{"compound": "ordered In2SSe1.5Te0.5", "space_group": "#6", "method": "r²SCAN+rVV10", "remark": "doubtful: the gap is so narrow that the bands may be inverted", "CBM effective mass [mₑ]": 0.31}
{"compound": "Au5Ge", "space_group": "#12", "method": "PBEsol", "computed band gap [eV]": 0.00}
{"compound": "BiP3Y4", "space_group": "#65", "method": "r²SCAN+rVV10", "DOS within ~0.2 eV of EF [states/eV per atom]": 0.099}
{"compound": "AgCu2F4", "space_group": "#111", "system": "under 1 GPa pressure", "method": "r2SCAN", "cell volume per atom [A^3/atom]": 16.4}
{"compound": "C12H12N2Te2", "space_group": "#2", "system": "under uniaxial strain of +3% in the [001] direction", "method": "rVV10", "cell volume per atom [A^3/atom]": 11.4, "lab value": "unstrained C12H12N2Te2 (P-1): volume 11.63 Å³/atom (93 K, diffraction)"}
{"compound": "Ni2Rh5", "space_group": "#139", "method": "PET-OMat-S (machine-learned potential)", "formation energy from the elements [eV/atom]": 0.03}
{"compound": "NiAs-type NbS", "method": "PET-OMAD-S (machine-learned potential)", "incompressibility [GPa]": 178}
{"compound": "Al2CoPt", "space_group": "#4", "system": "uniaxial strain ∥ [100]: +1.5%, transverse dimensions constant", "method": "PBEsol", "mean nearest-neighbour distance [angstrom]": 2.440, "shortest bond length from Co to its first coordination sphere [angstrom]": 2.419, "maximum first-shell bond length around cobalt [angstrom]": 2.963}
{"compound": "ordered Ba0.25Sr0.25Ca0.5Se2", "space_group": "#89", "system": "in the unit cell of BaSrCa2Te8", "method": "PBEsol", "CBM effective mass [mₑ]": 0.40}
{"compound": "As2CrZr6", "space_group": "#189", "method": "HSE06", "remark": "doubtful: it includes the strain energy of another functional's geometry", "formation energy from the elements [eV/atom]": -0.55}
{"compound": "Ni2P4Pd2Zr3", "space_group": "#6", "method": "SCAN+rVV10", "computed band gap [eV]": 0.00}
{"compound": "VCo2Ga", "space_group": "Fm-3m", "method": "PBEsol", "unit-cell parameter a [angstrom]": 5.683, "ρ_calc [g/cc]": 8.633, "mean nearest-neighbour distance [angstrom]": 2.461, "lab value": "a = 5.783 Å (L2_1 cubic full Heusler, 300 K, powder XRD)"}
{"compound": "AlLa2Te", "space_group": "#166", "method": "PBEsol", "DOS within ~0.2 eV of EF [states/eV per atom]": 0.639, "avg. Fermi velocity vF [10⁵ m/s]": 3.568, "VRH shear modulus G [GPa]": 21.84, "VRH Young's modulus [GPa]": 57.38, "elastic stiffness constant C11 [GPa]": 77.74, "elastic stiffness constant C12 [GPa]": 24.32}
{"compound": "ordered VSnS3.5Se0.5", "space_group": "#156", "system": "under 1 GPa pressure", "method": "HISS", "computed band gap [eV]": 0.00}
{"compound": "AgIn4LiSn2Sr2", "space_group": "#38", "method": "HSE06", "computed band gap [eV]": 0.00}
{"compound": "GaO8P2Sr", "space_group": "#12", "method": "LAK", "computed band gap [eV]": 0.00}